| compound | symmetry | system | functional | result | experimental value |
|---|---|---|---|---|---|
| Heusler Co$_2$MnSn | - | - | vdW-DF2 | lattice constant a 6.134 Å | a = 6 Å (L2_1 Heusler, bulk) |
| Hg2SO4 | P2/c | - | optB86b-vdW | lattice constant a 6.303 Å; b 4.456 Å; c lattice constant 8.498 Å; angle β between lattice vectors a and c 92.49 deg | a = 6.28, b = 4.427, c = 8.367 Å (X-ray diffraction, on the paper's own axes) |
| monoclinic Li$_2$In$_2$SiSe$_6$ | Cc | on the r2SCAN+rVV10 structure | HSE06 | calculated energy band gap 2.46 eV | band gap 2.54 eV (powder) |
| Na2CdGe2S6 | Cc | on the r2SCAN structure | HISS | calculated energy band gap 3.96 eV | - |
| CsCl-type ScIr | - | - | revPBE | heat of formation -1.00 eV atom⁻¹ | formation enthalpy -179.4 kJ/mol (powder, direct synthesis calorimetry) |
| pyrite-type OsS$_2$ | Pa$\bar{3}$ | - | PET-OMATPES (a learned potential that was trained on r²SCAN), at its own relaxed structure and not DFT's | volume 14.9 Å³ per atom | volume 14.79 Å³/atom (diffraction) |
| zinc-blende CuCl | F-43m | - | r²SCANh | lattice constant a 5.375 Å | a = 5.41 Å (cF8) |
| cubic EuB$_6$ | Pm$\bar{3}$m | - | vdW-DF3-opt2 | isotropic shear modulus 108 GPa; Young's modulus of a randomly oriented polycrystal 264 GPa; Poisson coefficient ν in the isotropic approximation 0.223; elastic constant C$_{11}$ 448 GPa; elastic constant C$_{12}$ 14.6 GPa; elastic constant C$_{13}$ 14.6 GPa | C11 415 GPa (single crystal, 200 K, ultrasonic), C12 42 GPa (single crystal, 200 K, ultrasonic) |
| half-Heusler HfCoSb | - | - | HSE06, corrected for spin-orbit coupling | calculated energy band gap 1.46 eV | - |
| tetragonal EuIrGe$_3$ | I4mm | - | HSE06 | isotropic shear modulus 46.7 GPa; Young's modulus of a randomly oriented polycrystal 121 GPa; Poisson coefficient ν in the isotropic approximation 0.295; elastic constant C$_{11}$ 167 GPa; elastic constant C$_{12}$ 49.2 GPa; elastic constant C$_{13}$ 70.8 GPa | - |
| CaMgSiO$_4$ olivine | - | - | vdW-DF3-opt2 | compression modulus 107 GPa | bulk modulus 113 GPa (olivine, single crystal, 300 K, isothermal, K' fixed at 4, natural sample with minor Fe, high-pressure X-ray diffraction) |
| monoclinic Ba$_3$Sr$_2$Ti$_5$O$_{15}$ | C2/m | on the r2SCAN structure | DD-RSH-CAM with spin-orbit coupling | calculated energy band gap 4.11 eV | Ba0.6Sr0.4TiO3 (alloy, Pm-3m): optical gap 3.1 eV (ceramic, UV-vis absorption) |
| Ti$_2$AlC MAX phase | - | - | vdW-DF2 | isotropic shear modulus 102 GPa; Young's modulus of a randomly oriented polycrystal 240 GPa; Poisson coefficient ν in the isotropic approximation 0.176; elastic constant C$_{11}$ 268 GPa; elastic constant C$_{12}$ 53.4 GPa; elastic constant C$_{13}$ 54.9 GPa | shear modulus 116 GPa (ceramic), Young's modulus 277 GPa (MAX phase), Poisson's ratio 0.19 |
| α-MnAs | P63/mmc | - | PBEsol | heat of formation -0.19 eV atom⁻¹ | formation enthalpy -57.7 kJ/mol, or -0.299 eV/atom (NiAs type, 298 K) |
| NaBa4Sb3O12 | Im-3m | - | LDA | lattice constant a 8.186 Å | a = 8.221 Å (cubic) |
| orthorhombic Cs$_2$HgSn$_3$S$_8$ | P2$_1$2$_1$2$_1$ | - | PBEsol | lattice constant a 7.678 Å; b 12.338 Å; c lattice constant 17.948 Å | a = 7.667, b = 12.341, c = 17.901 Å (293 K, diffraction, on the paper's own axes) |